Calculated properties

B3LYP predicts that ordered Al0.5Ga1.5Se3 (P1) has a calculated smallest direct gap of 2.192 eV, a shear modulus (Hill average) of 19.96 GPa, a Young's modulus (Hill average) of 48.03 GPa, a Poisson's ratio (Hill average) of 0.203, a longitudinal speed of sound in a polycrystal of 3.521 km/s and a transverse speed of sound in a polycrystal of 2.149 km/s. DFT-HSE06 gives Ba3GeO5 (P-43m) a calculated smallest direct gap of 3.882 eV, a shear modulus (Hill average) of 25.50 GPa, a Young's modulus (Hill average) of 68.82 GPa, an elastic constant C11 of 100.5 GPa, an elastic constant C12 of 64.19 GPa and an elastic constant C44 of 32.03 GPa. HSE12 predicts that S5 Se5 Sn2 Ti3 (P3m1) (remark: doubtful) has a calculated smallest direct gap of 0.692 eV. rVV10 gives F5 P1 (P6_3/mmc) (at a pressure of 0.5 GPa) a calculated smallest direct gap of 6.904 eV. Experiment gives unstrained KSbS2 (C2/c) a band gap of 1.67 eV (polycrystal, 300 K, database entry flagged as not calculated). DFT-r2SCAN gives KSbS2 (C2/c) (+1.5% uniaxial strain along [010]) a calculated smallest direct gap of 1.916 eV. DFT-HSE06 predicts that cubic Cs2NaAlF6 (Fm-3m) (-2% biaxial strain in the (001) plane) has a calculated smallest direct gap of 9.072 eV, an energy relative to the unstrained cell of 1.303 meV/atom and a mean in-plane stress, positive in tension of -0.655 GPa. DFT-r2SCAN gives Au1 Li1 O2 Te2 Y2 (P-4m2) (+0.8% [100] uniaxial strain) a calculated smallest direct gap of 1.658 eV. N12-SX gives Hf1 O4 Sr2 (Pbam) (+3% (001) biaxial strain, out-of-plane dimension fixed) a calculated smallest direct gap of 5.119 eV.